Calculated properties

RhAu$_8$ (space group I4/mmm, No. 139), (100) slab, 8.6 Å film; r2SCAN (remark: doubtful); WF: 5.0 eV
Mg$_2$ZnO$_3$ (space group Cmc2$_1$, No. 36), (100) slab, 9.8 Å film; HSEsol; ionization potential (IP): 6.5 eV
FeSeO$_4$ (space group Pmn2$_1$, No. 31), N$_{O}$ defect (site 1 of 3), 3.12% N; r2SCAN (remark: not the ground state); total magnetization of the cell: 33 Bohr magnetons; maximum local spin moment: 3.686 Bohr magnetons
GaAl$_4$N$_5$ (space group I$\bar{4}$, No. 82), (100) slab, 13.9 Å film; r2SCAN; CBM depth below vacuum: 4.7 eV
CaTlI$_3$, Cd$_{Tl}$ defect in a sheet, 1 in 6; HSE06 (remark: doubtful); ionization potential (IP): 5.0 eV
CoCu5Al (space group R3m), (11-20) surface, 3.8 Å film; r²SCAN+rVV10 (remark: doubtful); density of states within about 0.2 eV of the Fermi energy: 0.526 states/eV per atom
Pd$_2$NiAu (space group P4/mmm, No. 123), (110) slab, 3.9 Å film; PBEsol+SOC; WF: 5.3 eV
SrYCr2O8 (space group I-4m2), neutral O vacancy (site 2 of 2), 36-atom cell; HSE12s; total magnetization of the cell: 5 Bohr magnetons; maximum local spin moment: 1.589 Bohr magnetons
MgZn$_2$HgSeTe$_3$ (space group Pm, No. 6); GAM; longitudinal acoustic velocity (polycrystalline average): 3.262 km s⁻¹; transverse wave speed c$_T$ in a polycrystalline solid: 1.796 km s⁻¹; θ$_D$ from elastic constants: 186.9 K
UAl$_3$ (space group Pm$\bar{3}$m, No. 221), Sn$_{Al}$ defect, 1 in 24; mBEEF (remark: not the ground state; doubtful: it includes the strain energy of another functional's geometry); ΔE$_{sub}$: -0.1 eV
Sr2Ni3, (110) film, about 9 Å thick, with La for the outermost Sr; r2SCAN; density of states within about 0.2 eV of the Fermi energy: 0.628 states/eV per atom
Mg$_3$CdO$_4$ (space group Pmn2$_1$, No. 31), Sb$_{Mg}$ defect (site 1 of 2), 1 in 12; PBEsol; ΔE$_{sub}$: 5.0 eV
GeTe (space group P21); LDA; atomic volume: 29 Å³/atom [observed: GeTe (Fm-3m): volume 27.16 Å³/atom (diffraction)]
LiNb$_3$O$_8$ (space group Cm, No. 8), Na$_{Li}$ defect, 1 in 4; HSE06; calculated widest DOS gap near the Fermi level E$_F$: 3.829 eV; calculated electronic gap between occupied and empty levels: 3.829 eV [observed: undoped LiNb3O8 (P21/c): band gap 3.76 eV (powder, diffuse reflectance)]
SrMg$_5$Zn$_2$ (space group Immm, No. 71), neutral V$_{Mg}$ defect (10-fold site), 24-atom cell, from the pure elements; PET-MAD-S 1.6 (machine-learned potential); formation enthalpy: 1.0 eV
PdNi4, (110) film, about 8 Å thick ({210} on the underlying cubic axes), with Pt for the outermost Ni; LDA; density of states within about 0.2 eV of the Fermi energy: 1.670 states/eV per atom; degree of spin polarisation around E$_F$: -68.01 %; maximum local spin moment: 0.753 Bohr magnetons